Formula	Space group	Method	Calculated electronic band gap [eV]	experiment
Mg5Te4Se	I-4	HSE06	3.28	-
triclinic CaGe2O5	-	HSE06 with spin-orbit coupling	4.62	-
zinc silicofluoride	R-3	HSE06	8.62	-
Ga2Al4O8(O2)	Pnnm	HSE06	5.67	-
BiAsSe3	R3m	optB86b-vdW	0.30	-
MgHgSe2	Pmn2_1	DD-r2SCANH with spin-orbit coupling	1.60	-
Ag2SnTe2S	Cmc21	HSE06	0.59	-
TlGeF5	C2/c	HSE06	5.63	-
Sc4Ti3O12	R-3	HSE06	4.27	-
ottemannite Sn2S3	Pnma	HSE06+D3	1.05	band gap = 1.1 eV
TlLa12Ag3Ge4S28	P3	r2SCANh	1.74	-
kesterite CZTSe	I-4	HSE06	0.78	band gap = 1.0 eV
Ag16Cd7ZrSi8O32	P1	HSE06	0.00	-
HgBe2S3	Fdd2	HSE06	3.26	-
Cd4MnTe5	I-4	HSE06	1.92	Cd0.8Mn0.2Te (alloy, F-43m): band gap = 1.9 eV (0 K, band-edge photoluminescence)
α-zinc pyrovanadate	-	DD-RSH-CAM with spin-orbit coupling	5.81	-
Cu2GaAlSe4	I-4	HSE06	1.83	CuAl0.5Ga0.5Se2 (alloy): band gap = 2.21 eV (single crystal, 10 K, from A exciton series, wavelength-modulated reflectivity)
MgCd3S4	P-43m	an optimally tuned hybrid with spin-orbit coupling	3.35	-
CuIn2AsTe2	I-4m2	HSE06	0.63	-
RbAu2Bi4	P42/mnm	r2SCAN+rVV10	0.00	-
Mg7CdZn24O32	P1	r2SCANh	2.60	-
Sn5Te6	C2/m	r²SCAN	0.00	-
MgZn2Se3	Imm2	HSE06	2.72	-
Ti2Al	P6_3/mmc	r²SCAN	0.00	-
Sr3Pd4Sb4	Immm	r2SCAN+rVV10	0.00	-
YInN2	Pna2_1	HSE06	2.59	-
2H ε-gallium(II) selenide	-	HSE06	1.85	band gap = 1.99 eV (band-edge photoluminescence peak)
CuBe2GaTe4	I-4	HSE06	1.61	-
TiNb2C2	Fddd	r²SCAN	0.00	-
Ag2SnSe2S	Cmc2_1	HSE06	0.81	-
α-Bi2O2(SeO3)	-	HSE06	4.13	-
caesium cadmium bromide	Pnma	HSE06	4.21	CsCdBr3 (P63/mmc): optical gap = 4.1 eV (experimental value quoted from earlier work)